Computed values

ordered Sc0.4In0.2Al0.4N in I4/mmm, tetragonal, +2% uniaxial strain along [001], other dimensions held; DFT (PBEsol); CBM effective mass 0.27 m0
ZrW2MoN4 in P3m1, trigonal; PET-OMAD-S (machine-learned potential); lowest zone-center optical phonon frequency (negative if imaginary) 103.4 cm⁻¹
ordered PdNiGe0.5Si1.5 in Pm, monoclinic, +0.75% biaxial strain in the (010) plane; MACE-MPA-0 (machine-learned potential); atomic volume 14 Å^3/atom
HfTaNb2C4 in Cmmm, orthorhombic, at 1.5 GPa; r2SCAN meta-GGA; atomic volume 11 Å^3/atom
ordered Cd1.5Zn1.5CTe in Cmm2, orthorhombic, +1.2% biaxial strain in the (001) plane; DFT (PBE); longest center-to-vertex distance in the Te coordination polyhedron 2.926 Å; perpendicular strain ε⊥ along the (001) normal -1.100 %
HfZrTiN3 in P3m1, -1.6% biaxial strain in the (0001) plane; WC; average DOS within approximately ±0.4 eV of the Fermi level 0.345 states/eV per atom
TaWN2 in Pmm2, orthorhombic, Pmm2 order with 33% unlike pairs; optB86b-vdW (remark: doubtful: it includes the strain energy of another functional's geometry); formation energy from the elements -0.8 eV atom⁻¹
Ta2O5 in Cmmm, orthorhombic; DFT (PBE); hole effective mass (harmonic mean over directions) 2.232 m0
CaCuO2 in Cmcm, orthorhombic; DFT-LDA; calculated band gap 0.0 eV; vs experiment: CaCuO2 (P4/mmm): band gap 1.5 eV
VTiCN in R3m, rhombohedral, +2% uniaxial strain along [1-100]; PET-OMat-S (machine-learned potential); atomic volume 9 Å^3/atom
zircon-type YPO4, +4.5% shear strain between [100] and [001]; r2SCAN meta-GGA; average nearest-neighbor distance 1.663 Å; shortest center-to-vertex distance in the P coordination polyhedron 1.538 Å; longest center-to-vertex distance in the P coordination polyhedron 1.544 Å
InPbSi in P63/mmc, hexagonal; DFT (PBE); formation energy from the elements 0.4 eV atom⁻¹
SrPbSn2O6 in Amm2, orthorhombic; DFT (PBEsol); calculated minimum direct energy gap 1.777 eV
CrFe2 in Fmmm, orthorhombic, +0.5% biaxial strain in the (001) plane; DFT (PBEsol); average DOS within approximately ±0.4 eV of the Fermi level 0.986 states/eV per atom; largest local spin magnetic moment μ_spin 1.997 μ_B; total energy per atom referenced to zero strain 0.755 meV/atom; avg. in-plane stress (+ = tension) 2.244 GPa
ordered In0.5GaAl0.5O3 in Cm, monoclinic; SevenNet-l3i5 (machine-learned potential); atomic volume 11 Å^3/atom
Li2SbOF5 in P31, trigonal; DFT (PBE); atomic volume 12 Å^3/atom
HfSiC2 in P3m1, trigonal; r2SCAN meta-GGA (remark: doubtful); formation energy from the elements -0.2 eV atom⁻¹
NaAgIn2S4 in C2/m, monoclinic, at 1 GPa; DFT (PBEsol); atomic volume 20 Å^3/atom
rock-salt LaP in Fm-3m, +3% biaxial strain in the (001) plane, other dimensions held; DFT (PBEsol); lowest zone-center optical phonon frequency (negative if imaginary) 122.2 cm⁻¹
Sc4AsN3 in Cm; LAK; calculated minimum direct energy gap 1.909 eV
Al6PAs2Sb3 in P3m1, trigonal, +2.25% biaxial strain in the (0001) plane; DFT-LDA (remark: without LO-TO splitting); maximum zone-center phonon frequency (no LO-TO splitting) 422 cm⁻¹
NbTi3O8 in P63mc, hexagonal; DFT (PBEsol) (remark: doubtful); average DOS within approximately ±0.4 eV of the Fermi level 0.312 states/eV per atom
Hf3ZrO8 in I-42m; PBE0@PBE; calculated band gap 7.1 eV
211 MAX phase V2AlC, -2% biaxial strain in the (0001) plane; SCAN; average DOS within approximately ±0.2 eV of the Fermi level 0.498 states/eV per atom
Pd in Fm-3m; DFT (PBE); average DOS within approximately ±0.2 eV of the Fermi level 2.234 states/eV per atom; avg. Fermi velocity vF 2.739 10⁵ m/s; Voigt–Reuss–Hill shear modulus 45.42 GPa; VRH-averaged elastic modulus E 125.0 GPa; single-crystal elastic constant C11 201.1 GPa; single-crystal elastic constant C12 151.0 GPa; vs experiment: shear modulus 43 GPa (polycrystal, coarse-grained, fully dense), Young's modulus 123 GPa (polycrystal, conventional grain size), C11 234.1 GPa (0 K, low-temperature limit), C12 171 GPa (fcc, single crystal)
4H-Cu; rev-vdW-DF2; atomic volume 12 Å^3/atom; vs experiment: Cu (Fm-3m): volume 11.81 Å³/atom (diffraction)
ZrSiO4 in Cmmm; DFT (PBEsol) (remark: doubtful: it includes the strain energy of another functional's geometry); formation energy from the elements -3.0 eV atom⁻¹; vs experiment: ZrSiO4 (phase not stated): formation enthalpy -2033 kJ/mol (298 K)
YCI, two-dimensional structure, +2.4% biaxial strain in its plane; revPBE; average DOS within approximately ±0.2 eV of the Fermi level 0.300 states/eV per atom
rock-salt TlCl in Fm-3m, cubic; DFT (PBEsol); formation energy from the elements -1.0 eV atom⁻¹; vs experiment: TlCl (cubic, Pm-3m): formation enthalpy -204 kJ/mol (298 K)
RbCsGeF6 in P3m1; WC; calculated minimum direct energy gap 5.827 eV
La2FeBiO6 in R-3, rhombohedral; revPBE (remark: not the ground state; doubtful: the gap is so narrow that the bands may be inverted); CBM effective mass 0.97 m0
pyrochlore La2Hf2O7 in Fd-3m; r²SCAN+D3(BJ); atomic volume 14 Å^3/atom